Calculated properties

Task: estimate the DFT-r2SCAN result for CoW2B2 (Immm).
Answer: pressure dependence ∂νi/∂P of the highest-frequency vibration 2.9 cm-1/GPa, Grüneisen constant of the highest-frequency vibration 1.58, lowest mode Grüneisen parameter γi, excluding modes below 50 cm-1 1.54 and bulk modulus 358 GPa

Task: estimate the DFT-r2SCAN result for Fe3AlC (R-3m).
Answer: pressure dependence ∂νi/∂P of the highest-frequency vibration 4.3 cm-1/GPa, Grüneisen constant of the highest-frequency vibration 0.98, lowest mode Grüneisen parameter γi, excluding modes below 50 cm-1 0.63 and bulk modulus 159 GPa

Q: What does DFT-r2SCAN give for cristobalite-type BAsO4?
A: The pressure dependence ∂νi/∂P of the highest-frequency vibration is -0.4 cm-1/GPa, the Grüneisen constant of the highest-frequency vibration is -0.02, the lowest mode Grüneisen parameter γi, excluding modes below 50 cm-1 is -0.02 and the bulk modulus is 55 GPa.
Experiment gives it a bulk modulus of 49 GPa (powder, high-pressure X-ray diffraction).

Q: What does r2SCAN+rVV10 give for ZnMgSe2 (P-4m2)?
A: The pressure dependence ∂νi/∂P of the highest-frequency vibration is 7.2 cm-1/GPa, the Grüneisen constant of the highest-frequency vibration is 1.36, the lowest mode Grüneisen parameter γi, excluding modes below 50 cm-1 is -1.8 and the bulk modulus is 58 GPa.

Q: What does DFT-r2SCAN give for CrCa3N3 (Cmcm)?
A: The pressure dependence ∂νi/∂P of the highest-frequency vibration is 4.2 cm-1/GPa, the Grüneisen constant of the highest-frequency vibration is 0.51, the lowest mode Grüneisen parameter γi, excluding modes below 50 cm-1 is 0.12 and the bulk modulus is 93 GPa.

Task: estimate the DFT-r2SCAN result for Al4Pt4Ba3 (Cmcm).
Answer: pressure dependence ∂νi/∂P of the highest-frequency vibration 8.3 cm-1/GPa, Grüneisen constant of the highest-frequency vibration 1.56, lowest mode Grüneisen parameter γi, excluding modes below 50 cm-1 -0.4 and bulk modulus 65 GPa

Q: What does DFT-r2SCAN give for Al2Y6O (Fm-3m)?
A: The pressure dependence ∂νi/∂P of the highest-frequency vibration is 11.1 cm-1/GPa, the Grüneisen constant of the highest-frequency vibration is 2.03, the lowest mode Grüneisen parameter γi, excluding modes below 50 cm-1 is 0.6 and the bulk modulus is 65 GPa.

Task: estimate the DFT-r2SCAN result for IrMn2 (Cmcm).
Answer: pressure dependence ∂νi/∂P of the highest-frequency vibration 2.8 cm-1/GPa, Grüneisen constant of the highest-frequency vibration 1.71, lowest mode Grüneisen parameter γi, excluding modes below 50 cm-1 1.44 and bulk modulus 157 GPa